Within LDA, B2 CoFe [Pm-3m] is found to have a volume of 10.6 Å³/atom. When it is measured, the volume is 11.66 Å³/atom (diffraction).